According to G0W0 with spin-orbit coupling, monoclinic AlNbO4 (C2/m, No. 12) has a calculated band gap of 5.9 eV.
According to an optimally tuned hybrid with spin-orbit coupling, AsTeSe2 (P1, No. 1) has a calculated band gap of 1.0 eV.
According to HSE06, the mercury niobium oxide Hg2Nb2O7 (Fd-3m, No. 227) has a calculated band gap of 2.1 eV. Experimentally, it has a band gap of 1.8 eV.
According to HSE06, In3AlSb4 (P-43m) has a calculated band gap of 0.8 eV.
According to r2SCAN, Cu2ZnSiTe2Se2 (C2, No. 5) has a calculated band gap of 0.9 eV.
At the HSE06 level, CuCdAuSiTe4 (I-4) shows a calculated band gap of 0.9 eV.
At the r2SCAN+U level, Fe2Al2Sb2O9 (Pbam) shows a calculated band gap of 2.0 eV.
At the HSE06 level, In5As3Se3 (Pmm2, No. 25) shows a calculated band gap of 0.9 eV.
At the HSE06 level, TlScMo2O8 (P-3m1) shows a calculated band gap of 4.6 eV.
At the G0W0 with spin-orbit coupling level, GeS2 (I-42d) shows a calculated band gap of 4.3 eV. In experiments on GeS2 (phase not stated), the band gap is 3.4 eV.
According to HSE06, the indium tin selenide In2SnSe (I-42d, No. 122) has a calculated band gap of 0.1 eV.
According to DD-r2SCANH with spin-orbit coupling, Ge8Se7S (P-1, No. 2) has a calculated band gap of 1.4 eV.
According to HSE06, Ga4GeSb2Se (I-42m, No. 121) has a calculated band gap of 0.7 eV.
According to r2SCAN, the copper oxide Cu4O3 (I41/amd, No. 141) has a calculated band gap of 0.6 eV. In experiments on Cu4O3 (I41/amd), the optical gap is 1.37 eV (the onset of strong absorption, above a weaker tail, at room temperature, by optical absorption, on a film).
According to r2SCANh, Bi2MoO6 (Pca21) has a calculated band gap of 3.2 eV. In the lab, it shows an optical gap of 2.72 eV (direct transition assumed, diffuse reflectance Tauc plot).
At the HSE06 level, Cu2AlBS4 (I-4, No. 82) shows a calculated band gap of 3.0 eV.